Formula & Space group & Case & Theory & Result & measured \\
\hline
D022 Ni3V & I4/mmm, #139 & - & r²SCAN & shear modulus 110 GPa; Young's modulus 287 GPa & - \\
rhombohedral intermetallic Y2Ni17 & R-3m, #166 & double counting: fixed, kelvin: 600 & PBEsol+DMFT at 600 K with a fixed double counting, paramagnetic & paramagnet's gap by DMFT 0.0 eV; mass enhancement by DMFT 1.8; electronic heat capacity coefficient γ by DMFT, per formula unit 175.7 mJ/(mol K²); paramagnet's largest lasting local moment along one axis by DMFT 0.3 μB; largest instantaneous local moment along one axis by DMFT 1.03 μB & - \\
NiAs-type MgTe & P63/mmc & - & HSE & volume 26.1 Å³ per atom & MgTe (P63mc): volume 33.00 Å³/atom (diffraction) \\
D4-ordered silver antimony telluride & - & - & r²SCAN & shear modulus 21 GPa; Young's modulus 55 GPa & - \\
rhombohedral GeI3 & R-3, #148 & - & HSE & calculated band gap 2.41 eV & - \\
Li2ZrF6 & P-31m & - & PBEsol, harmonic & lowest optical phonon at Γ (negative if imaginary) by PBEsol 161 cm⁻¹; highest phonon at Γ without the LO shift by PBEsol 571 cm⁻¹; lowest phonon among the waves that double the cell (negative if imaginary) by PBEsol 78 cm⁻¹; most imaginary phonon (negative, or 0 if there is none) by PBEsol 0 cm⁻¹; top of the phonon spectrum by PBEsol 620 cm⁻¹; mean phonon frequency by PBEsol 286 cm⁻¹ & - \\
tetragonal CrCs3O4Cl & I4/mcm, #140 & - & r²SCAN & mass that the first step gives off as O2 2.4 % & - \\
tetragonal Mg2SeS & I-42d, #122 & - & HSEsol & net magnetic moment 0.00 μB per atom & - \\